Calculated properties

## Ti₃ZnCo₂ (space group P4/mmm)
MVS results
computed E_gap: 0.0 eV

## In₂GaAl₂N₅ (space group R3m)
HISS results
computed E_gap: 2.7 eV

## BeCd2Te3 (space group P3m1), +2.4% biaxial strain in the (0001) plane
DFT-HSE06 results
computed E_gap: 1.9 eV

## In₂BNP₂ (space group Cm)
DFT-HSE06 results
remark: doubtful
computed E_gap: 0.4 eV

## wurtzite beryllium oxide
rVV10 results
computed E_gap: 7.4 eV
measured: band gap = 10.6 eV

## Nb₂Ga (space group I4/mmm)
HISS results
computed E_gap: 0.0 eV

## SrMgO₂ (space group P3₁21)
PBEsol+D3 results
computed E_gap: 3.2 eV

## Cu₂InAlS₄ (space group I4̄2m), [001] axis strained by -4.5%, remaining dimensions unchanged
DFT-HSE06 results
computed E_gap: 1.9 eV

## YAl (space group Cmcm)
DFT-HSE06 results
remark: doubtful: it relaxed to a cell whose proportions differ from the given one's by over 8%
computed E_gap: 0.0 eV

## CaWO4 (space group I41/a), at 3 GPa
DFT-r2SCAN results
computed E_gap: 4.6 eV

## Li₂LaAlTe₄ (space group P2/m)
HISS results
computed E_gap: 0.9 eV

## NiPdIn₂ (space group P4/mmm)
DFT (LDA) results
computed E_gap: 0.0 eV

## Hf₄C₂SiSn (space group P6̄m2)
MS2 results
computed E_gap: 0.0 eV

## ordered Cd₀.₂₅Zn₀.₇₅O (space group P4̄3m)
WC results
computed E_gap: 0.3 eV
measured: Cd0.25Zn0.75O (alloy, P63mc): band gap = 2.46 eV (film, near-band-edge luminescence)

## Pd₃Si₂ (space group R3̄m), (0001) plane strained biaxially by +2.4%
DFT-r2SCAN results
computed E_gap: 0.0 eV

## Mg₂Zn₄Se₅Te (space group P3)
r2SCANh+SOC results
computed E_gap: 2.6 eV